First-principles data

Formula; Space group; Method; Result; measured
CaMgSi; F-43m, cubic; r2SCAN meta-GGA; volume per atom 25.4 Å3/atom; CaMgSi (Pnma): volume = 22.68 Å³/atom (100 K, diffraction)
CuS; P-6m2; r2SCAN+rVV10; enthalpy of formation -0.28 eV/atom; CuS (hexagonal, P63/mmc): formation enthalpy = -0.275 eV/atom